tungsten mononitride (Cm) by PET-OMat-S (machine-learned potential) -> mean atomic volume 11.1 Å3/atom [measured: WN (P-6m2): volume = 10.23 Å³/atom (diffraction)]
Fe₃AlGe₂ (Cmmm) by HISS (remark: doubtful) -> mean atomic volume 15.5 Å3/atom
Pd₅GeP (P4/mmm) by HSE06 -> mean atomic volume 14.8 Å3/atom
Sr₂Cu₂CdO₂Se₂ (I4/mmm) by r²SCAN+rVV10 -> mean atomic volume 17.9 Å3/atom
Pt₄ZnGa₃Ge₄ (P-43m) by r²SCAN+SOC -> mean atomic volume 17.6 Å3/atom
VCrB2 (Amm2), at 5 GPa by r²SCAN -> mean atomic volume 8.4 Å3/atom
LiNbOsGe (F-43m) by r²SCAN -> mean atomic volume 14.3 Å3/atom
scandium fluoride (Pm-3m) by HSE06 -> mean atomic volume 16.4 Å3/atom [measured: volume = 16.15 Å³/atom (300 K, diffraction)]
WMoS3Te (P3m1) by HSE06+D3(BJ) -> mean atomic volume 18.1 Å3/atom
Ba₄LiZn₃Ge₄ (I-42m) by HSEsol -> mean atomic volume 25.9 Å3/atom
BaSrMgWO₆ (F-43m), pressurized to 5 GPa by PBEsol -> mean atomic volume 12.3 Å3/atom
Be₃Zn₃S₅Se (P3m1), biaxial ε_∥ = -1%, (0001) plane by r²SCAN -> mean atomic volume 17.2 Å3/atom
ordered PbSe₀.₅Te₀.₅ (I-42d) by r²SCAN -> mean atomic volume 43.9 Å3/atom
Rb₃AgI₂ (Immm) by PET-MAD-S 1.6 (machine-learned potential) -> mean atomic volume 49.6 Å3/atom
ordered Cd₀.₂₅Hg₀.₂₅Zn₀.₅S (Cm), pressurized to 4 GPa by Stillinger-Weber (force field) -> mean atomic volume 21.2 Å3/atom
greenockite (cadmium sulfide), -0.5% uniaxial strain parallel to [1-100] by PET-OMat-S (machine-learned potential) -> mean atomic volume 26.1 Å3/atom [measured: unstrained CdS (P63mc): volume = 25.12 Å³/atom (diffraction)]
Ba3V2O8 (R-3m), -0.75% uniaxial strain along [1-100] by PET-OMAD-S (machine-learned potential) -> mean atomic volume 15.5 Å3/atom [measured: unstrained Ba3V2O8 (R-3m): volume = 15.88 Å³/atom (diffraction)]
PbCdSn₂Se₄ (P2/m), biaxial ε_∥ = +1.6%, (001) plane by PBEsol -> mean atomic volume 26.2 Å3/atom
CaRh₃Ga₂ (P6/mmm) by mBEEF -> mean atomic volume 17.0 Å3/atom
V₆CuAg₃ (Amm2) by PBEsol -> mean atomic volume 14.0 Å3/atom
cadmium nitride (R-3c) by r²SCAN -> mean atomic volume 15.6 Å3/atom
ordered In₀.₅Al₂.₅N₂P (R3) by PET-OMat-S (machine-learned potential) -> mean atomic volume 15.3 Å3/atom
ScIrCo₄ (F-43m) by HSE06 -> mean atomic volume 13.1 Å3/atom
Cu₂HgSnS₄ (I-42m) by vdW-DF -> mean atomic volume 24.0 Å3/atom